crystal  symmetry  case  theory  remark  top zone-centre optical mode [cm⁻¹]  expt.
rhombohedral CdTiO<sub>3</sub>  -  biaxial ε<sub>∥</sub> = +2%, (0001) plane  PBEsol  without LO-TO splitting  655  unstrained CdTiO3 (R-3): highest zone-centre phonon 694 cm⁻¹ (powder, Raman spectroscopy)
WTiO<sub>4</sub>  P-42<sub>1</sub>m  -  CHGNet 0.3.0 (machine-learned potential)  doubtful: it relaxed to a cell whose proportions differ from the given one's by over 8%; without LO-TO splitting  567  -
WSnTe<sub>4</sub>  P-6m2  -  rev-vdW-DF2  without LO-TO splitting  229  -
NaBiTi<sub>2</sub>O<sub>6</sub>  P4mm  -  MACE-MPA-0 (machine-learned potential)  doubtful: it relaxed to a cell whose proportions differ from the given one's by over 8%; without LO-TO splitting  785  -
AsBN<sub>2</sub>  R3m  -  rev-vdW-DF2  without LO-TO splitting  974  -
W<sub>2</sub>MoO<sub>9</sub>  Cmmm  -  PET-OMat-S (machine-learned potential)  without LO-TO splitting  935  -
Zr<sub>2</sub>N<sub>2</sub>S  P6<sub>3</sub>/mmc  -  r2SCAN  without LO-TO splitting  647  -
PbSnP<sub>2</sub>  R3m  biaxial ε<sub>∥</sub> = +4.5%, (0001) plane  PBE+D3(BJ)  without LO-TO splitting  350  -
SrSnTi<sub>2</sub>O<sub>6</sub>  Fm-3m  -  SevenNet-0 (machine-learned potential)  without LO-TO splitting  789  -
MgAuP  Pnma  -  MACE-MPA-0 (machine-learned potential)  without LO-TO splitting  287  -
Ga2AlP2As  P3m1  -  GFN1-xTB (tight binding)  without LO-TO splitting  366  -
rock-salt BaO  Fm-3m  external pressure of 4 GPa  PET-MAD-S 1.6+D3(BJ) (machine-learned potential)  without LO-TO splitting  145  BaO (Fm-3m) at ambient pressure: highest zone-centre phonon 146 cm⁻¹ (infrared TO mode)